DFT-r2SCAN predicts that Mn2S6TiTl2 in C2/m, no. 12 has an occupied Ti 3d band centre relative to EF of -3.41 eV, a 3p-projected electron count per S site in the occupied bands of 4.7 and an occupied S 3p band centre relative to EF of -3.29 eV.

r2SCAN+U gives FeWO4 (iron(II) tungstate) in Pbcn, no. 60 a volume of 11 Å³ per atom. In the lab, FeWO4 (P2/c) shows a volume of 11.25 Å³/atom (diffraction).

DFT-r2SCAN gives Cu2Ge4La3Ru2 in Immm, no. 71 a minimum copper–germanium bond distance d_min of 2.41 Å, a minimum ruthenium–germanium bond distance d_min of 2.47 Å, a minimum lanthanum–ruthenium bond distance d_min of 3.17 Å and a minimum lanthanum–copper bond distance d_min of 3.22 Å.

r2SCAN+rVV10 predicts that C24H20N2O10Pb2 in P-1, no. 2 has a N-site Vzz of -9.29 ×10²¹ V/m², an asymmetry parameter of the electric field gradient at N of 0.19, an abs(CQ) for N of 4.59 MHz, a frequency of the uppermost N NQR line of 3.66 MHz, a Pb-site Vzz of -24.1 ×10²¹ V/m² and an asymmetry parameter of the electric field gradient at Pb of 0.74.